- FeNiCo2Ge8 [#71]: DFT-LDA (remark: doubtful: it includes the strain energy of another functional's geometry) ΔEf -0.04 eV atom⁻¹
- Pt3Au2 [#166], +4.5% shear deformation between [11-20] and [0001]: EAM (force field) (remark: without LO-TO splitting) top zone-centre optical mode 155 cm-1
- Sn3S2Se4 [P3m1], +0.5% uniaxial strain along [0001]: HSE06+D3(BJ) lowest optical phonon frequency at Γ (imaginary shown as negative) 24.12 cm-1
- SrIr2As2 [#139]: HISS bulk modulus 104 GPa
- ZnGa2Se3S [#8]: hybrid DFT (HSE06) highest zone-center phonon frequency of the computed cell 327.9 cm-1, E_mix (ref. ZnGa2Se4 and ZnGa2S4, both I-42m) 4.355 meV/atom
- strontium peroxide (SrO2) [#15]: DFT (PBEsol) calculated band gap Eg 2.95 eV
- W5Al [P4/mmm], on the lattice of Cr5Al: DFT-LDA near-Fermi-level density of states (DOS, window half-width ≈ 0.2 eV) 0.716 states/eV per atom
- BeMg4Se3Te2 [Imm2]: hybrid DFT (HSE06) calculated smallest valence-to-conduction band gap at the same k-point 2.811 eV
- ordered CaS0.75Se0.25 [#221]: HSE06+BSE refractive index at 589 nm including excitonic effects 2.486
- NbMo3 [#123]: PET-OMAD-S (machine-learned potential) (remark: without LO-TO splitting) top zone-centre optical mode 261 cm-1
- Zn5S2Se2Te [#160]: AM05 calculated smallest valence-to-conduction band gap at the same k-point 0.342 eV
- 1T-palladium diselenide, under an applied pressure of 1 GPa: optPBE-vdW lowest optical phonon frequency at Γ (imaginary shown as negative) 108.7 cm-1
- Hf2ZrS3Se3 [#156], under an applied pressure of 2 GPa: rVV10 lowest optical phonon frequency at Γ (imaginary shown as negative) 24.41 cm-1
- Ti3C2Al [#194]: DFT (PBEsol) ΔEf -0.85 eV atom⁻¹
- Zr4AlSn [#97]: DFT (PBEsol) bulk modulus 110 GPa
- Cu2ZnPbO4 [#12]: DFT-LDA (remark: doubtful: it includes the strain energy of another functional's geometry) ΔEf -1.08 eV atom⁻¹
- Ba2SrWO6 [C2/m]: AM05 calculated smallest valence-to-conduction band gap at the same k-point 3.027 eV
- Co4HfV3 [#229]: r2SCAN-L near-Fermi-level density of states (DOS, window half-width ≈ 0.4 eV) 0.871 states/eV per atom, spin polarisation of the electronic states near the Fermi level 77.72 %, largest atomic spin magnetic moment 1.233 μ_B, E_mix (ref. CoV and CoHf, both Pm-3m) 53.92 meV/atom
- PtPd2Al [#123]: DFT (r2SCAN) volume 14.6 Å3/atom
- Y2MnRe3Al4C2 [#69], at the lattice parameters of Y2MnFe3Al4C2: AM05 near-Fermi-level density of states (DOS, window half-width ≈ 0.4 eV) 0.528 states/eV per atom, spin polarisation of the electronic states near the Fermi level -2.39 %, largest atomic spin magnetic moment 0.930 μ_B
- Fe2PtPd [#65]: DFT (r2SCAN) near-Fermi-level density of states (DOS, window half-width ≈ 0.2 eV) 0.596 states/eV per atom, average Fermi velocity 4.702 10⁵ m/s, spin polarisation of the electronic states near the Fermi level -60.31 %, Hill shear modulus 82.81 GPa, polycrystalline Young's modulus (Hill) 218.1 GPa, largest atomic spin magnetic moment 3.284 μ_B
- TiAl2 [#65], +6.75% shear deformation between [100] and [001]: hybrid DFT (HSE06) near-Fermi-level density of states (DOS, window half-width ≈ 0.2 eV) 0.287 states/eV per atom, strain energy Es 22.77 meV/atom, shearing stress 6.974 GPa
- SnSSe [#109]: hybrid DFT (HSE06) calculated smallest valence-to-conduction band gap at the same k-point 1.507 eV
- BaScGeF [P4/nmm], -1% biaxial strain in the (110) plane: hybrid DFT (HSE06) calculated smallest valence-to-conduction band gap at the same k-point 1.430 eV
- V2MoO8 [#35]: DFT (r2SCAN) volume 13.1 Å3/atom; vs lab value: volume 13.18 Å³/atom (diffraction)
- YGa [#63]: hybrid DFT (HSE06) volume 24.1 Å3/atom; vs lab value: volume 23.79 Å³/atom (diffraction)
- zirconium molybdate (ZrMo2O8) [#15], uniaxial strain ∥ [001]: -2.25%: DFT (r2SCAN) static dielectric constant ε0 13.0
- GeSi2 [#164], under an applied pressure of 0.5 GPa: ωB97X calculated smallest valence-to-conduction band gap at the same k-point 6.189 eV
- Be2Sn2PAs3 [#5]: rMS-RPBEl hole effective mass (harmonic mean over directions) 0.182 m0
- W3Te5Se [#8]: DFT (r2SCAN) (remark: doubtful: it includes the strain energy of another functional's geometry) ΔEf -0.15 eV atom⁻¹
- Ca2Pd2CoNiP4 [C222]: r2SCAN+rVV10 (remark: doubtful: it includes the strain energy of another functional's geometry) ΔEf -0.86 eV atom⁻¹
- BaSr2Sb2 [#164]: PET-OMAD-S (machine-learned potential) elastic stiffness coefficient c44 19.67 GPa, Voigt-Reuss-Hill Poisson ratio ν_VRH 0.291, longitudinal wave speed cL in a polycrystal 3.100 km s⁻¹, isotropic aggregate VS 1.684 km s⁻¹, θD^el 164.8 K